## BiScO₄ (P2/c)
G₀W₀@r2SCAN results
calculated band gap by G0W0: 2.77 eV

## LiSi₂N₃ (Cmc2₁)
G₀W₀@r2SCAN results
calculated band gap by G0W0: 7.43 eV
expt.: optical gap 6.4 eV (the energy of exciton creation, at an unstated temperature, by diffuse reflectance)

## BaCdAs₂O₇ (P1̄)
G₀W₀@r2SCAN results
calculated band gap by G0W0: 5.56 eV

## Dy3SbO3 (C2/m)
G₀W₀@r2SCAN results
remark: 4f levels left out
calculated band gap by G0W0: 1.38 eV

## Cd4TeSeS2 (I-4)
G₀W₀@r2SCAN results
calculated band gap by G0W0: 1.88 eV

## AgCd₃InS₅ (P1)
G₀W₀@r2SCAN results
calculated band gap by G0W0: 1.96 eV

## Zn4BeS5 (I-4), against: water
G₀W₀@r2SCAN results
calculated band gap by G0W0: 4.28 eV

## ScAlCO (R3̄m)
G₀W₀@r2SCAN results
calculated band gap by G0W0: 1.54 eV

## scheelite-type HfGeO₄
G₀W₀@r2SCAN results
calculated band gap by G0W0: 6.87 eV

## pyrochlore Dy₂Sn₂O₇
G₀W₀@r2SCAN results
remark: 4f levels left out
calculated band gap by G0W0: 5.15 eV

## Bi4Ti3O12 (I4/mmm)
G₀W₀@r2SCAN results
calculated band gap by G0W0: 2.75 eV
expt.: Bi4Ti3O12 (phase not stated): band gap 2.9 eV

## KAgBi₂O₄ (C2/m)
G₀W₀@r2SCAN results
calculated band gap by G0W0: 3.22 eV

## GeSe₂ (Fdd2)
G₀W₀@r2SCAN results
calculated band gap by G0W0: 2.92 eV
expt.: GeSe2 (amorphous): optical gap 2.25 eV

## γ-Ca₃(PO₄)₂
G₀W₀@r2SCAN results
calculated band gap by G0W0: 8.91 eV

## Rb₂PbO₂ (P1̄)
G₀W₀@r2SCAN results
calculated band gap by G0W0: 3.49 eV

## Ba2LaNbO6 (C2/m)
G₀W₀@r2SCAN results
calculated band gap by G0W0: 4.95 eV